Simulation summary

alpha-germanium selenide (Pnma), 2D slab, 2L by PBE0@PBE -> E_vac − E_VBM 5.1 eV [measured: GeSe (orthorhombic (GeS-type, Pnma)): ionisation energy 5.47 eV (photoemission)]
FePtGeSi (P21) by DFT (PBE) (remark: doubtful) -> mean atomic volume 14 Å³ per atom
Ru, (10-10) film, about 9 Å thick, with Pd for the outermost Ru by DFT (LDA) -> work function 5.3 eV
titanium monosilicide (TiSi) (Cmmm), (010) slab, 8.3-Å-thick slab by WC -> work function 3.6 eV
AgCuNiSn (Pmn21) by DFT (LDA) -> density of states within about 0.2 eV of the Fermi energy 0.449 states/eV per atom
ordered Hf0.75Zr0.25C (Pmmm) by DFT (r2SCAN) -> lattice parameter along the a axis 3.294 Å, b 4.659 Å, c 6.588 Å
InGaAl3B3N8 (Pm) by PET-OMAD-S (machine-learned potential) -> G_VRH 120.6 GPa, polycrystalline Young's modulus (Hill) 306.7 GPa, highest Γ-point phonon frequency of the simulation cell 1087 cm-1, Hill-averaged Poisson ratio 0.272, polycrystalline longitudinal sound velocity 9.141 km/s, v_t (polycrystal) 5.118 km/s
LiCuH2 (I-42d), (110) surface, 9.0 Å film by PET-OMat-S (machine-learned potential) -> surface energy 0.6 J m-2
rock-salt RbH (Fm-3m), (001) surface, 11.9 Å film by DFT (PBEsol) -> surface energy 0.1 J m-2
In3GaSe3S (P3m1), neutral S-on-Se antisite (site 1 of 3), 32-atom cell, from the pure elements by PBE+D3(BJ) -> defect formation energy -0.3 eV
SnGe5 (P3m1), neutral point defect Vac_Ge (site 5 of 5), 24-atom simulation cell, Ge-rich chemical potentials by DFT (PBE) -> defect formation energy 1.4 eV
TiSnS4 (Imma), (110) slab, 10.0-Å-thick slab by DFT (PBEsol) -> surface energy 0.3 J m-2